Computed values

At the optB88-vdW level, ZrPt2SSe5 (#156) (+2.25% strain applied along the [0001] axis) shows a mean atomic volume of 23.3 A^3/atom.
At the HSE06 level, L12 NbZn3 shows a mean atomic volume of 15.1 A^3/atom. When NbZn3 (Pm-3m) is measured, the volume is 15.22 Å³/atom (diffraction).
According to HSE06, TaV2N3 (P31m) has a mean atomic volume of 11.1 A^3/atom.
According to SCC-DFTB (tight binding), hexagonal diamond Si (-1% isotropic strain within the (11-20) plane) has a mean atomic volume of 20.1 A^3/atom. As measured, unstrained Si (Fd-3m) has a volume of 20.02 Å³/atom (300 K, diffraction).
At the PBEsol level, 2H-SiC (#186) (-0.75% isotropic strain within the (11-20) plane) shows a mean atomic volume of 10.3 A^3/atom. Experimentally, unstrained SiC (P63mc) has a volume of 10.34 Å³/atom (diffraction).
At the LDA+SOC level, Mg4STe3 (Amm2) shows a mean atomic volume of 29.4 A^3/atom.
At the rSCAN level, BeAg2Br4 (I-42m) shows a mean atomic volume of 29.4 A^3/atom.
According to LDA, CuIn4AlSe8 (P-42m) has a mean atomic volume of 25.9 A^3/atom.